First-principles data

Crystal, Symmetry, Case, experiment, Functional, Result
Cu2PbO2 (copper lead oxide), C2/c, -, volume = 15.08 Å³/atom (diffraction), PET-OMat-S (machine-learned potential), volume 16 Å³ per atom
orthorhombic SiS2, Ibam, at 8 GPa, -, PBE+D3(BJ), lowest optical phonon at the zone centre (negative if imaginary) 154.3 cm⁻¹; mean electronic relative permittivity 6.104; long-wavelength refractive index (mean over directions) 2.470
NbSi4C5, I-4m2, +0.5% uniaxial strain along [001], -, GFN1-xTB (tight binding), volume 12 Å³ per atom
ordered In0.5Ga0.5Se, -, 2D sheet, -, HSEsol, computed band gap 2.1 eV
c-BN, -, +2.4% uniaxial strain along [110], -, non-SCC DFTB (tight binding), "energy relative to the unstrained cell 6.939 meV/atom; uniaxial stress, positive in tension 14.05 GPa"
VTa, P-3m1, -, -, rSCAN, density of states within about 0.2 eV of the Fermi level 1.448 states/eV per atom; mean Fermi velocity 2.503 10⁵ m/s
ordered Si0.5Ge2.5N4, Cc, -, -, PET-OMat-S+D3(BJ) (machine-learned potential), formation energy -0.4 eV per atom
Au, Fm-3m, -, "shear modulus = 28.2 GPa (polycrystal), Young's modulus = 78.5 GPa (300 K), C11 = 186 GPa (fcc), C12 = 162 GPa (cubic, single crystal, 298 K, adiabatic)", DFT (r2SCAN), density of states within about 0.2 eV of the Fermi level 0.271 states/eV per atom; mean Fermi velocity 14.26 10⁵ m/s; shear modulus (Hill average) 20.81 GPa; Young's modulus (Hill average) 59.74 GPa; elastic constant C11 170.9 GPa; elastic constant C12 146.6 GPa